Formula & Symmetry & Method & Incompressibility [GPa] & expt. \\
\hline
wurtzite CdS & - & revPBE & 48 & bulk modulus 62 GPa \\
rock-salt YSb & Fm3̄m & HSEsol & 68 & bulk modulus 58 GPa \\
CoBr₂ & P3̄m1 & optB88-vdW, Reuss's bound, as under hydrostatic pressure & 23 & bulk modulus 24.9 GPa \\
KPb2Cl5 & P21/c & LAK & 26 & - \\
beta-AgI & P6₃mc & r²SCAN & 29 & bulk modulus 23.84 GPa (wurtzite, 298 K, adiabatic, Hill average of measured single-crystal constants, ultrasonic pulse) \\
ZnBi₂B₂O₇ & Pba2 & optB86b-vdW & 103 & - \\
CuCa₂O₃ & Immm & r²SCAN+rVV10 & 129 & - \\
ZnBaF₄ & Cmc2₁ & rVV10 & 60 & - \\
MnP-type CoP & - & r²SCAN & 206 & - \\
rutile-type ZnF₂ & - & HSE & 108 & bulk modulus 109.57 GPa (rutile, 298 K, isothermal, Hill average of single-crystal constants, ultrasonic pulse) \\
scheelite-type PbWO4 & I41/a & LDA & 84 & bulk modulus 67 GPa \\
ferrosilite (FeSiO₃) & Pbca & revPBE, Reuss's bound, as under hydrostatic pressure & 82 & bulk modulus 100 GPa (orthoferrosilite) \\
ilmenite (TiFeO₃) & - & optB86b-vdW, under hydrostatic pressure & 194 & bulk modulus 170 GPa (ilmenite) \\
szomolnokite (FeSO₄·H₂O) & C2/c & MS2, Reuss's bound, as under hydrostatic pressure & 44 & bulk modulus 45.2 GPa (high-pressure XRD) \\
FeV2O4 & Fd-3m & rVV10 & 184 & - \\
hexagonal La2O3 & P-3m1 & LAK & 118 & bulk modulus 113 GPa (A-type hexagonal) \\
half-Heusler BiPdLa & - & BLYP & 60 & - \\
Y3Ga5O12 & Ia-3d & revPBE+D3 & 159 & bulk modulus 175 GPa (garnet, single crystal, from measured elastic constants, Brillouin scattering) \\
Bi2MnTe4 & R-3m & r²SCAN0, Reuss's bound, as under hydrostatic pressure & 20 & - \\
hexagonal MnHoO₃ & P6₃cm & PET-OMat, Reuss's bound at 300 K, on a structure that the potential relaxed and DFT didn't & 143 & - \\
ZrGeO₄ & I4₁/a & LAK & 218 & bulk modulus 238 GPa \\
monoclinic WMgO₄ & - & SCAN & 154 & bulk modulus 160 GPa (wolframite, powder, high-pressure x-ray diffraction) \\
dolomite CaMg(CO3)2 & R-3 & revPBE+D3 & 90 & bulk modulus 94.9 GPa (dolomite) \\
VInO₄-III & - & SCAN, Reuss's bound, as under hydrostatic pressure & 82 & bulk modulus 69 GPa (CrVO4-type) \\